At the N12 level, Al$_{2}$InP$_{3}$ [Cc, No. 9] shows a theoretical smallest direct gap of 2.072 eV.
According to HSE06+D3, a two-dimensional crystal of CaS$_{2}$C$_{2}$O$_{6}$F$_{6}$ [R-3, No. 148] (2L) has a theoretical smallest direct gap of 8.585 eV.
According to GW (G0W0@r²SCAN), Al$_{2}$GaPSb$_{2}$ [Imm2, No. 44] has a theoretical smallest direct gap of 1.422 eV.
At the DFT (PBEsol) level, a (100)-oriented surface of TaZrAlO$_{6}$ [P4$_{2}$nm, No. 102] (4.7 Å thick film) shows a theoretical smallest direct gap of 3.783 eV.
At the r²SCAN+D3(BJ) level, a (110)-oriented surface of BiNa$_{3}$O$_{4}$ [P2/c, No. 13] (8.5 Å thick film) (remark: doubtful: the gap is so narrow that the bands may be crossed or inverted) shows a theoretical smallest direct gap of 0.037 eV. In experiments on bulk BiNa3O4 (monoclinic, P2/c), the band gap is 2.61 eV (powder).
At the HSEsol level, the (100) surface of AgZnPO4 [I-4] (5.1 Å film) shows a theoretical smallest direct gap of 3.979 eV.
According to DFT (PBEsol), a (11-20)-oriented surface of Sr$_{2}$AsCl [R-3m, No. 166] (6.7 Å thick film) has a theoretical smallest direct gap of 0.455 eV.
At the HSE06 hybrid DFT level, a (11-20)-oriented surface of ZnCd$_{2}$Se$_{3}$ [P3m1, No. 156] (4.2 Å thick film) shows a theoretical smallest direct gap of 2.928 eV. Experiment gives bulk ZnCd2Se3 (alloy, P63mc) a band gap of 1.99 eV (295 K, photoluminescence).
According to HSE06 hybrid DFT, LaAuO3 [P21/m] has a theoretical smallest direct gap of 3.552 eV.
At the HSE06 hybrid DFT level, a (001)-oriented surface of TlKCl$_{4}$ [I4$_{1}$/a, No. 88] (11.3 Å thick film) shows a theoretical smallest direct gap of 4.055 eV.
According to HSE06+D3(BJ), a sheet of Bi2O2BrI [P4mm] (2 layers) has a theoretical smallest direct gap of 2.817 eV and a hole mass (harmonic mean over directions) of 0.444 m_e.
According to HSE12s, the (110) surface of Cs2SeCl6 [Fm-3m] (7.3 Å film) has a theoretical smallest direct gap of 3.883 eV.
At the HSE06 hybrid DFT level, a (11-20)-oriented surface of ordered In$_{0.75}$Ga$_{0.25}$P$_{0.5}$Sb$_{0.5}$ [R3m, No. 160] (8.6 Å thick film) shows a theoretical smallest direct gap of 1.635 eV.
According to HSE06 hybrid DFT, a two-dimensional crystal of MoSnPtS$_{6}$ [P312, No. 149] (2L) has a theoretical smallest direct gap of 0.503 eV.
At the N12-SX level, a (100)-oriented surface of Zn$_{2}$HgSSe$_{2}$ [I-4m2, No. 119] (8.0 Å thick film) shows a theoretical smallest direct gap of 1.935 eV.
According to HSE06 hybrid DFT, a (010)-oriented surface of WSi$_{3}$C$_{4}$ [Cm, No. 8] (4.6 Å thick film) has a theoretical smallest direct gap of 0.601 eV.
According to sX-LDA, a (010)-oriented surface of HgCd$_{2}$SSe$_{2}$ [Cmc2$_{1}$, No. 36] (3.7 Å thick film) has a theoretical smallest direct gap of 2.111 eV.
According to HSE12, a (11-20)-oriented surface of Zn$_{2}$CdSTe$_{2}$ [P3m1, No. 156] (6.4 Å thick film) has a theoretical smallest direct gap of 2.846 eV.
According to HSE06 hybrid DFT, a (100)-oriented surface of indium(III) phosphide [P4$_{2}$/mnm, No. 136] (7.2 Å thick film) has a theoretical smallest direct gap of 1.908 eV. As measured, bulk InP (sphalerite, F-43m) has a band gap of 1.35 eV (at Γ).
According to HSE06 hybrid DFT, a (010)-oriented surface of GaAuS$_{2}$ [Cc, No. 9] (16.8 Å thick film) has a theoretical smallest direct gap of 2.582 eV.
At the r²SCAN+rVV10 level, monoclinic ZrCu2SSeTe [C2/m] shows a theoretical smallest direct gap of 0.664 eV.
At the r²SCAN+rVV10 level, a sheet of NiS2 [P21/c] (1 layer) shows a theoretical smallest direct gap of 1.457 eV.
At the HSE06 hybrid DFT level, the (11-20) surface of SrHSBr [P63mc] (9.3 Å film) shows a theoretical smallest direct gap of 4.745 eV.
According to DFT-LDA, the (11-20) surface of CdHg3ZnTe5 [R3m] (9.1 Å film) has a theoretical smallest direct gap of 1.037 eV.
According to r2SCAN meta-GGA, a (100)-oriented surface of ordered Mg$_{0.2}$Zn$_{0.8}$Se [I-4, No. 82] (18.0 Å thick film) has a theoretical smallest direct gap of 1.595 eV.
At the DFT-LDA level, GaGeSe [R-3m, No. 166] (remark: doubtful: the gap is so narrow that the bands may be crossed or inverted) shows a theoretical smallest direct gap of 0.079 eV.
According to HSE06+D3, YLiI$_{4}$ [P2/m, No. 10] has a theoretical smallest direct gap of 3.204 eV.
According to HISS, a (100) film of Sr2In2O5 (about 14 Å thick (on the ordered crystal's own axes), with Ba for the outermost Sr) has a theoretical smallest direct gap of 3.870 eV.
At the r2SCAN meta-GGA level, a (11-20)-oriented surface of Cd$_{4}$NaP$_{3}$ [R-3m, No. 166] (6.5 Å thick film) shows a theoretical smallest direct gap of 0.265 eV.
At the HSE06+D3(BJ) level, a sheet of alpha-ZrNCl [Pmmn] (2 layers) shows a theoretical smallest direct gap of 2.925 eV and a hole mass (harmonic mean over directions) of 0.461 m_e. In experiments on bulk ZrNCl (R-3m), the smallest direct gap is 3.4 eV (at an unstated temperature, by optical absorption).
At the HSE06 hybrid DFT level, a (110)-oriented surface of rutile titania [P4$_{2}$/mnm, No. 136] (13.0 Å thick film) shows a theoretical smallest direct gap of 3.563 eV. Experiment gives bulk TiO2 (rutile, P42/mnm) a smallest direct gap of 3.2 eV.
According to r2SCAN meta-GGA, a (100)-oriented surface of IrCuS$_{2}$ [C2/m, No. 12] (11.7 Å thick film) has a theoretical smallest direct gap of 0.642 eV.